1. LaAlO3 in I4/mcm, (211) surface: r2SCAN specific surface energy 1.6 J m⁻²
2. monoclinic Na2InAlSn4 in Cc, temperature: 900, bands: hse06, carriers: electrons, doping: 19: AMSET without the carriers' screening of phonons (r2SCAN's bands fitted to HSE06's, with spin-orbit coupling) n-type Seebeck coefficient S (10¹⁹ cm⁻³, 900 K, AMSET) -392 μV K⁻¹, AMSET power factor at 900 K and optimal electron doping 42.2 μW/(cm K²), AMSET power factor at 900 K and optimal electron doping along the most favourable axis 47.3 μW/(cm K²), best-to-worst-axis S²σ ratio at 900 K from AMSET, at the electron concentration that maximizes the best-axis S²σ 1.3, maximum figure of merit zT under electron doping at 900 K using an assumed lattice thermal conductivity 1.79
3. rhombohedral Rb2Sn2O3 in R-3m: r2SCAN+rVV10 B0 33 GPa
4. coesite (SiO2) in C2/c: r2SCAN r2SCAN-BTE phonon thermal conductivity at room temperature, maximised over all directions 11.65 W/m-K
5. monoclinic BiCd2SbI4 in P2/m, temperature: 300: r2SCAN+rVV10 r2SCAN-BTE phonon thermal conductivity at room temperature, maximised over all directions 1.42 W/m-K, isotope-pure κph at room temperature, averaged over directions (BTE, r2SCAN) 0.99 W/m-K, relative weight of four-phonon processes in the scattering of heat-conducting phonons at room temperature (r2SCAN Boltzmann transport) 12.5 %, thermal-conductivity-weighted median phonon mean free path at room temperature from r2SCAN BTE calculations 11.6 nm, lattice thermal conductivity along the a axis at room temperature from the Boltzmann transport equation with r2SCAN 1.26 W/m-K, κph(300 K) parallel to b from the Peierls–Boltzmann equation at the r²SCAN level 1.42 W/m-K
6. pyrophanite (MnTiO3) in R-3: r2SCAN+U B0 176 GPa; vs experimental value: bulk modulus = 170 GPa
7. orthorhombic GeTe in Cmc2_1: r2SCAN+D4 mean atomic volume 29 Å³ per atom; vs experimental value: GeTe (Fm-3m): volume = 27.27 Å³/atom (diffraction)
8. tetragonal Mo(SO4)S in P4/nmm: r2SCAN+U mean atomic volume 14 Å³ per atom
9. HfZr3N4 in Pm-3m: r2SCAN magnetic moment per atom 0.0 μ_B/atom
10. cubic Sr2Ta2O7 in Fd-3m: PBE0 mean atomic volume 14 Å³ per atom; vs experimental value: Sr2Ta2O7 (Cmc21): volume = 13.84 Å³/atom (diffraction)
11. Sc4Ni2Rh2SnTe3 in Cmm2: r2SCAN+rVV10 mean atomic volume 20 Å³ per atom
12. alpha-Hg2MoO4 in C2/c: r2SCAN with independent particles and HSE06's gap, at long wavelengths independent-particle birefringence Δn in the long-wavelength limit 0.484, n(0) (IPA) 2.39
13. tetragonal CdZnSe2 in P-4m2: HSE06 calculated bandgap energy 1.8 eV; vs experimental value: CdZnSe2 (alloy, F-43m): band gap = 2.1 eV (experimental value quoted from Adachi's 2009 compilation)
14. ScZrSb in I4/mmm: r2SCAN+rVV10 mean atomic volume 23 Å³ per atom
15. hexagonal LaSbSiO6 in P-6c2: r2SCAN for the defects, against the other code's G0W0 band edges Fermi-level limit for hole doping measured upward from the one-shot GW valence band top 3.51 eV, n-type doping limit below the G0W0 CBM 2.08 eV
16. cubic LaY(BH4)6 in Fm-3: r2SCAN magnetic moment per atom 0.0 μ_B/atom
17. cubic Tl2Ni2O7 in Fd-3m: r2SCAN+U modulus of rigidity 99 GPa, E 256 GPa
18. trigonal NiTa2O6 in P321: r2SCAN+U, with HSE06's ε∞ εs 61; vs experimental value: NiTa2O6 (P42/mnm): static permittivity = 25 (ceramic, at microwave frequencies)
19. Ta2Ru4ZnSn in R-3m, (01-18) surface: r2SCAN specific surface energy 2.5 J m⁻²
20. hexagonal Na3Ca4(PO4)3(TeO3) in P6_3: HSE06 calculated bandgap energy 6.2 eV
21. orthorhombic La5YO6Te3 in Imm2, gap: HSE06, wavelength: 201, period: 100, width: 30, height: 150: r2SCAN+rVV10 with the gap of HSE06, with independent particles refractive index n of the film at 201 nm 2.39, thin-film extinction coefficient (k) at λ = 201 nm 1.28
22. hexagonal Ba3MgTe2S3 in P6_3/m, (10-10) surface: r2SCAN+rVV10 work function φ 3.6 eV
23. Ge2SbAs3 in Pmc21: r2SCAN+rVV10 mass density 5.41 g/cc, E_compound − E_competing phases -3 meV atom⁻¹, energy of cohesion 3.40 eV atom⁻¹
24. orthorhombic BeSnO3 in Cmcm: r2SCAN mean atomic volume 11 Å³ per atom
25. triclinic Ca2Ge3Cl2F12 in P1: r2SCAN+rVV10 mean atomic volume 16 Å³ per atom
26. monoclinic AgIn(SeO4)2 in C2/m: HSE06 calculated bandgap energy 2.8 eV
27. tetragonal Mg2SnGeSb4 in I-4, wavelength: 850, thickness: 1000, diameter: 20, bias: 1, gap: HSE06, bands: hse06: HSE06, with r2SCAN's spin-orbit correction calculated photodiode band gap 0.77 eV
28. tetragonal Cd3Be11Te14 in P-4m2: r2SCAN+rVV10 mass density 5.30 g/cc, E_compound − E_competing phases 35 meV atom⁻¹, energy of cohesion 3.35 eV atom⁻¹
29. Y2Co2Al in Immm: r2SCAN mean atomic volume 19 Å³ per atom
30. monoclinic Sr5Ge2N6 in C2/c: Meep, on r2SCAN with the gap of HSE06 ER of the wire-grid polarizer (WGP) at 193 nm 42.1 dB, optical transmission through the wire-grid polarizer (WGP) at 193 nm 27 %
31. tetragonal Zr8N5 in P-4m2: r2SCAN ΔHf -1.5 eV atom⁻¹
32. Zn4Ga5Al3O16 in R3m: r2SCAN calculated bandgap energy 2.8 eV